Simulation summary

When Cd substituting for Ga in zinc-blende GaSb in F-43m (25% Cd) is calculated with DFT-r2SCAN, the a-axis length is 6.217 angstrom, the average distance from the impurity site to the 4 nearest atoms is 2.761 angstrom and the atomic volume change ΔΩ/Ω0 is 4.150 %.
In experiments on CdIn2O4 (Fd-3m), the volume is 13.75 Å³/atom (diffraction). We ran DFT-PBEsol on spinel cadmium indium oxide and found that its volume is 14 Å^3/atom.
Measurements on SnO (P4/nmm) find an ionisation energy of 4.65 eV (film, p-type, measured in air, photoelectron spectroscopy in air). When a sheet of SnO in Pmn21 (2 layers) is calculated with PBE+D3(BJ), the ionization potential is 5.1 eV.
When CaHfO6PbSn in Pmm2 is calculated with DFT-PBEsol, the mean Ca–neighbor distance (8 nearest neighbors) is 2.682 angstrom.